DFT results

According to DFT (LDA), Sn₂HfS₄Se₂ (space group No. 8) (remark: doubtful: it includes the strain energy of another functional's geometry) has a formation energy from the elements of -0.87 eV per atom.
According to PET-MAD-S 1.6 (machine-learned potential), GaPbNb₄C₂ (space group No. 187) has a formation energy from the elements of -0.49 eV per atom.
At the HSE06+D3(BJ) level, VS₃ (space group No. 63) (remark: not the ground state; doubtful: a missing or small moment may come from starting with too little spin, or none) shows a formation energy from the elements of -0.80 eV per atom.
At the DFT-r2SCAN level, Cr3Ge (space group P63/mmc) shows a formation energy from the elements of 0.25 eV per atom.
According to DFT-HSE06, MnGa2Al6 (space group P-62c) (remark: doubtful: it includes the strain energy of another functional's geometry) has a formation energy from the elements of 0.20 eV per atom.
At the DFT-r2SCAN level, Cs2MnFeC6N6 (space group Fm-3m) shows a formation energy from the elements of -0.32 eV per atom.
At the DFT-PBEsol level, ordered Ga₀.₅In₀.₅P (space group No. 156) shows a formation energy from the elements of -0.26 eV per atom.
At the MS-PBEl level, C₄H₁₀S (space group No. 1) (remark: doubtful: it includes the strain energy of another functional's geometry) shows a formation energy from the elements of -0.18 eV per atom.
According to SevenNet-0 (machine-learned potential), UAu2 (space group Cmcm) (remark: doubtful: it relaxed to a cell whose proportions differ from the given one's by over 8%) has a formation energy from the elements of -0.11 eV per atom.
According to DFT-PBEsol, WMnPb₂O₆ (space group No. 225) has a formation energy from the elements of -1.65 eV per atom.
At the SevenNet-0 (machine-learned potential) level, Fe7Pt9 (space group I4/mmm) (remark: not the ground state) shows a formation energy from the elements of -0.18 eV per atom.
According to PET-OMat-S (machine-learned potential), Pt₂Ni₃Fe₄ (space group No. 44) has a formation energy from the elements of -0.12 eV per atom.
According to MS0, Sr3Zn6Al3SiGe2 (space group C2) (remark: doubtful: it includes the strain energy of another functional's geometry) has a formation energy from the elements of -0.34 eV per atom.
According to TM, TaAu5 (space group P4/mmm) has a formation energy from the elements of -0.04 eV per atom.
According to BLYP, ordered Sn₀.₅Ge₁.₅C₅ (space group No. 160) (remark: doubtful: it includes the strain energy of another functional's geometry) has a formation energy from the elements of 0.86 eV per atom.
At the PET-MAD-S 1.6 (machine-learned potential) level, PtK₂F₆ (space group No. 164) shows a formation energy from the elements of -2.41 eV per atom. When PtK2F6 (P-3m1) is measured, the formation enthalpy is -2055 kJ/mol (at 298 K, by solution calorimetry).
At the MS-B86bl level, Mo₁₇O₄₇ (space group No. 10) (remark: doubtful: it includes the strain energy of another functional's geometry) shows a formation energy from the elements of -1.78 eV per atom.
At the MS-B86bl level, Pt₇Mo (space group No. 187) shows a formation energy from the elements of -0.10 eV per atom.
At the optB88-vdW level, GaCd₂Ag₃Ba₃Ge₆ (space group No. 22) (remark: doubtful: it includes the strain energy of another functional's geometry) shows a formation energy from the elements of -0.40 eV per atom.
According to r2SCAN-L, CuKCsBrCl₆ (space group No. 131) (remark: doubtful: it includes the strain energy of another functional's geometry) has a formation energy from the elements of -1.15 eV per atom.
At the DFT-r2SCAN level, Al₃Co₃MoTi (space group No. 115) shows a formation energy from the elements of -0.21 eV per atom.
At the SevenNet-l3i5 (machine-learned potential) level, In₃Ag₂Ni (space group No. 156) shows a formation energy from the elements of 0.12 eV per atom.
According to BEEF-vdW, GaNi₂Ti (space group No. 123) has a formation energy from the elements of -0.42 eV per atom. Experiment gives GaNi2Ti (Fm-3m) a formation enthalpy of -170 kJ/mol (give or take 0.023, by high-temperature direct reaction calorimetry).
At the SCAN level, SnCoCu₂ (space group No. 216) (remark: doubtful: it includes the strain energy of another functional's geometry) shows a formation energy from the elements of 0.16 eV per atom.